Computed values

ZrS2(001) surface (P21/c), thickness t = 12.4 Å by GGA-PBEsol -> calculated band gap 0.98 eV [measured: bulk ZrS2 (1T, P-3m1): band gap 1.68 eV]
Co5Fe3 (Amm2) by LAK (remark: doubtful: it includes the strain energy of another functional's geometry) -> formation energy 0.12 eV per atom
BiCdO2Br(010) surface (P21/m), thickness t = 8.4 Å by GGA-PBE (remark: doubtful: it includes the strain energy of another functional's geometry) -> surface energy 0.51 J/m²
TiAl3-type InPd3(100) surface (I4/mmm), thickness t = 8.2 Å by GGA-PBEsol -> work function 4.74 eV
SnTiBa2O6 (Fm-3m) by GGA-PBEsol -> formation energy -2.77 eV per atom
ordered Ga0.5Al0.5Sb (R3m) by SevenNet-l3i5 (machine-learned potential) -> volume 30.0 Å³ per atom
ordered GeAs0.5P0.5 (Cm) by PBE0@PBE -> calculated smallest direct gap 1.239 eV
CoPtSi4 (P4/mmm) by GGA-PBEsol -> formation energy -0.54 eV per atom
NbZr2Hf5N8 (Pm) by PET-OMAD-S (machine-learned potential) -> formation energy -1.86 eV per atom
epsilon-TaN(10-10) surface (P-62m), thickness t = 7.5 Å by PET-OMAD-S (machine-learned potential) -> surface energy 2.51 J/m²
Sn3Si5 (R3m), neutral Si vacancy (site 2 of 5), 32-atom cell by GGA-PBE -> mean outward shift of the defect site's first shell of neighbours -0.176 Å, largest shift of a host atom 0.189 Å
SnPbTe2(11-20) surface (R-3m), thickness t = 9.2 Å by GGA-PBE -> surface energy 0.20 J/m²
Sr2ZrTiO6 (Fm-3m) by PW91 (remark: doubtful: it includes the strain energy of another functional's geometry) -> formation energy -3.22 eV per atom
TaRhO4(110) surface (I41md), thickness t = 7.1 Å by BLYP -> electron affinity 6.01 eV
ZrSiS (P4/nmm), neutral vacant Si site (Va_{Si}), biaxially strained by -2.4% in the (001) plane, supercell of 24 atoms, pure-element chemical potentials by GGA-PBEsol -> formation energy 2.12 eV
MoSiC2 (P-4m2), neutral C-on-Si antisite (C_{Si}), +1% biaxial strain in the (001) plane of the ordered structure, 32-atom supercell by GGA-PBE -> mean outward shift of the defect site's first shell of neighbours -0.317 Å, largest shift of a host atom 0.318 Å
ZnO (F-43m), N substituting for O, 3.7% N by HSE06 hybrid DFT -> net spin moment of the cell 1 μB
SnGe2O6 (C2), substitutional Ag on the Sn site (Ag_{Sn}), substitution level 1/4 by r2SCAN meta-GGA -> net spin moment of the cell 1 μB, largest spin moment on one atom 0.320 μB
RuO2 (P42/mnm), neutral O vacancy, 24-atom cell, O-rich by MACE-MPA-0 (machine-learned potential) -> formation energy 3.43 eV
Mo4SSe3Te4 (P3m1), Bi substituting for Te (site 3 of 4), 1 in 12 by PBE+D3(BJ) -> lattice constant a 3.362 Å, lattice constant c 26.32 Å, mean distance from the doped site to its 3 nearest neighbours 2.889 Å, change in volume per atom -0.246 %
CdCl2-type CoCl2 by DFT-LDA -> volume 18.0 Å³ per atom [measured: volume 21.09 Å³/atom (diffraction)]
MoWC(010) surface (P21212), thickness t = 10.5 Å by vdW-DF-cx -> work function 3.43 eV
In2BiSbTe6 (Cm) by PBE+D3(BJ) -> lattice constant a 19.85 Å, lattice constant b 4.319 Å, lattice constant c 7.399 Å, density 7.003 g/cm³, mean distance to the nearest neighbour 2.983 Å, β of the conventional cell 97.53 °
ordered In0.5Ga0.5N (P3m1), substitutional O on the N site (O_{N}) (next to 1 Ga and 3 In), at a (0001) biaxial strain of +1% (ordered structure's axes), site fraction 1/18 by GGA-PBEsol -> lattice constant a 3.388 Å, lattice constant c 5.482 Å, mean distance from the doped site to its 4 nearest neighbours 2.126 Å, change in volume per atom 0.469 %